orthorhombic MnSbO4 (Cmmm) | DFT-HSE06 | calculated band gap: 3.39 eV
BiGaO3 (R3c) | r2SCANh | calculated band gap: 4.34 eV
orthorhombic GaKH2 (Cmcm) | GW (G0W0@r2SCAN) | calculated band gap: 2.29 eV
monoclinic NiCoW2Si2 (P21/m) | DFT-r2SCAN | calculated band gap: 0.00 eV
monoclinic KGaC2N4 (C2/m) | DFT-HSE06 | calculated band gap: 3.73 eV
tetragonal ZrBa2O3F2 (P4/nmm) | DFT-HSE06 | calculated band gap: 4.81 eV
ZnWMoO7 (P21/m) | DFT-r2SCAN | calculated band gap: 1.76 eV
tetragonal silver orthosilicate (P42/nmc), nonmagnetic calculation | DFT-r2SCAN | calculated band gap: 1.12 eV
cubic potassium hexabromoplatinate | DD-r2SCANH with spin-orbit coupling | calculated band gap: 2.75 eV
CaBi2SeS3 (R3m) | HSE06+D3 | calculated band gap: 1.50 eV
BiMnSe2Br (R-3m) | r2SCAN+rVV10 | calculated band gap: 1.14 eV
tetragonal W2NaO6 (P4/mmm) | DFT-PBE | calculated band gap: 0.00 eV
trirutile nickel tantalate | DFT-r2SCAN | calculated band gap: 2.78 eV
cubic Li2KSb (Fm-3m) | DFT-HSE06 | calculated band gap: 2.03 eV
orthorhombic calcium magnesium silicide (Pnma) | DFT-HSE06 | calculated band gap: 0.30 eV; vs measured: band gap = 0.26 eV (photoemission)
Li2GeO3 (Aem2) | DFT-PBE | calculated band gap: 3.48 eV; vs measured: Li2GeO3 (Cmc21): optical gap = 6.0 eV
cubic CdBa2TeO6 (Fm-3m) | DFT-r2SCAN | calculated band gap: 1.86 eV; vs measured: CdBa2TeO6 (I4/m): band gap = 3.3 eV (powder, diffuse reflectance)
tetragonal MnScH4 (P4/mmm) | DFT-HSE06 | calculated band gap: 0.00 eV
monoclinic Fe3O5 (C2/c) | DFT-r2SCAN | calculated band gap: 0.10 eV
rhombohedral NbCd2LuO6 (R3) | DD-r2SCANH with spin-orbit coupling | calculated band gap: 5.29 eV
Ta2NbBr2Cl5 (C2/m) | DFT-HSE06 | calculated band gap: 1.46 eV
trigonal Pt2TlSe3 (P-3m1) | DFT-HSE06 | calculated band gap: 0.79 eV
cubic lithium zinc antimonide (F-43m) | DFT-HSE06 | calculated band gap: 1.41 eV
monoclinic Sn2Hf5Te2S10 (C2/m) | r2SCAN+rVV10 | calculated band gap: 0.81 eV
monoclinic Hf4B2O11 (C2) | DFT-PBE | calculated band gap: 4.31 eV
K3LuBr6 (R3) | r2SCAN0 | calculated band gap: 6.85 eV
tetragonal BiLuO2I2 (P4mm) | DFT-HSE06 | calculated band gap: 2.75 eV
trigonal ZnLuON (P3m1) | DFT-r2SCAN | calculated band gap: 2.22 eV
monoclinic AgLuTe2 (P21/m) | DFT-HSE06 | calculated band gap: 1.64 eV
vacancy-ordered double perovskite cesium tin(IV) chloride | HSEsol | calculated band gap: 4.15 eV; vs measured: optical gap = 4.66 eV (diffuse reflectance)
monoclinic FeO2H2F (Cc) | r2SCAN+U | calculated band gap: 2.95 eV
PdHg (P63/mmc) | DFT-r2SCAN | calculated band gap: 0.00 eV